Computed values

## Sr-Au-Ga compound Sr$_2$Au$_3$Ga in Pmm2
PET-OMAD-S (machine-learned potential) results
VRH shear modulus G: 20.04 GPa
E$_{VRH}$: 53.48 GPa
ν (Hill average): 0.334
longitudinal sound velocity v$_l$ (polycrystalline): 2.912 km/s
aggregate shear-wave velocity V$_S$: 1.453 km/s
Debye temperature Θ$_D$ from the average sound velocity: 167.4 K

## MoSTe in Cm, uniaxial [010] strain of -1.5%
rVV10 results
remark: without LO-TO splitting
highest Γ-point phonon frequency: 388 cm⁻¹

## tetragonal AlCs$_2$Cl$_5$ in P4/mmm, #123
GGA-PBEsol results
remark: without LO-TO splitting
highest Γ-point phonon frequency: 381 cm⁻¹

## In2S3 in Pbcn
r²SCAN results
remark: without LO-TO splitting
highest Γ-point phonon frequency: 360 cm⁻¹
lab value: In2S3 (beta, I41/amd): highest zone-centre phonon 368 cm⁻¹ (300 K, Raman)

## Y-Zr-Cu compound YZr$_2$Cu in P4mm
GGA-PBEsol results
formation enthalpy: -0.07 eV atom⁻¹

## BIn$_2$NP$_2$ in Cm, uniaxial [001] strain of -2.25%
MACE-MPA-0 (machine-learned potential) results
V/N: 17.3 A^3/atom

## barium magnesium arsenide Ba$_3$Mg$_2$As$_4$ in C2/m, pressurized to 6 GPa
SOGGA results
lowest zone-centre optic mode frequency (negative when imaginary): 70.62 cm⁻¹

## Ge$_2$IrLaSn in I4mm
r²SCAN results
calculated density: 9.098 g cm⁻³
⟨d$_{NN}$⟩: 2.664 Å
lattice parameter along the a axis: 4.587 Å
lattice parameter c: 10.33 Å
average nearest-neighbor distance at the 5-coordinate Ir site: 2.488 Å

## tungsten titanium carbide WTiC$_2$ in P-6
GGA-PBEsol results
lowest zone-centre optic mode frequency (negative when imaginary): 88.05 cm⁻¹

## rubidium sodium silver selenide RbNaAg$_2$Se$_2$ in P-3m1
GGA-PBEsol results
VRH shear modulus G: 15.79 GPa
E$_{VRH}$: 40.93 GPa
C11: 87.61 GPa
C12: 43.84 GPa
C13: 20.94 GPa
C33: 25.99 GPa

## Ca2SeTe in P-6m2
r²SCAN results
static ε$_r$: 8.8

## AsGa$_3$N$_3$Sb in P3m1
GGA-PBEsol results
V/N: 14.5 A^3/atom

## As$_3$Ga$_3$InP in Pm
GGA-PBEsol results
formation enthalpy: -0.28 eV atom⁻¹

## Hg$_4$SSe$_2$Te in P-4m2
Stillinger-Weber (force field) results
C44: 22.19 GPa
ν (Hill average): 0.347
longitudinal sound velocity v$_l$ (polycrystalline): 3.029 km/s
aggregate shear-wave velocity V$_S$: 1.466 km/s
Debye temperature Θ$_D$ from the average sound velocity: 160.3 K

## Sc2GaCu3O6 in C2/m
MS-B86bl results
V/N: 12.5 A^3/atom

## S$_2$Se$_3$Sn$_5$ in I4/mmm, lattice parameters set to Pb$_5$S$_2$Se$_3$ values
r²SCAN results
remark: doubtful: the gap is so narrow that the bands may be crossed or inverted
calculated band gap E$_g$: 0.11 eV

## cassiterite (O$_2$Sn), (100)-plane biaxial strain: -0.75%
GGA-PBEsol results
remark: without LO-TO splitting
highest Γ-point phonon frequency: 738 cm⁻¹
lab value: unstrained O2Sn (rutile, P42/mnm): highest zone-centre phonon 776 cm⁻¹ (single crystal, B2g, Raman)

## AlBa$_2$GaSn$_2$Zn$_4$ in Amm2
PET-MAD-S 1.6 (machine-learned potential) results
formation enthalpy: -0.40 eV atom⁻¹

## CdHg2Zn2O5 in R3m
SevenNet-0 (machine-learned potential) results
lowest zone-centre optic mode frequency (negative when imaginary): 17.05 cm⁻¹

## Ge$_3$Ru$_2$Si in P3m1
GGA-PBEsol results
ρ × λ parallel to the c axis: 22.72 10⁻¹⁶ Ω m²

## InGa4BAs6 in P3m1
HSE results
calculated band gap E$_g$: 0.18 eV

## nickel tin nitride Ni$_3$SnN in Pm-3m
LAK results
V/N: 12.2 A^3/atom

## STeW in P-3m1, (0001)-plane biaxial strain: +1.6%
PET-MAD-S 1.6+D3(BJ) (machine-learned potential) results
E(ε) − E(0): 5.917 meV atom⁻¹
half-trace of the in-plane stress tensor (compression negative): 2.664 GPa

## Cu-Ni-Co compound Cu$_5$NiCo$_2$ in I4/mmm
r²SCAN results
electronic DOS in a window of about ±0.4 eV centered on the Fermi energy: 0.605 states/eV per atom
spin polarization P close to the Fermi level: -51.26 %
highest zone-center phonon frequency of the computed cell: 279.3 cm⁻¹
largest single-site spin moment (m$_{max}$): 1.819 μ_B
ΔE$_{mix}$ vs. Pm-3m Ni$_3$Co and Pm-3m Cu$_3$Co: 14.48 meV atom⁻¹